HfGeO4 (P21/c)
functional: r2SCAN meta-GGA
bulk modulus: 168 GPa
expt.: HfGeO4 (I41/a): bulk modulus = 242 GPa (high-pressure angle-dispersive powder X-ray diffraction)

Al2PI2Br (I-42d, No. 122)
functional: r2SCAN meta-GGA
bulk modulus: 18 GPa

Ba15GdMgSc15O40 (P1, No. 1)
functional: r2SCAN meta-GGA
bulk modulus: 107 GPa

DyCu4Al8 (I4/mmm, No. 139)
functional: r2SCAN meta-GGA
bulk modulus: 115 GPa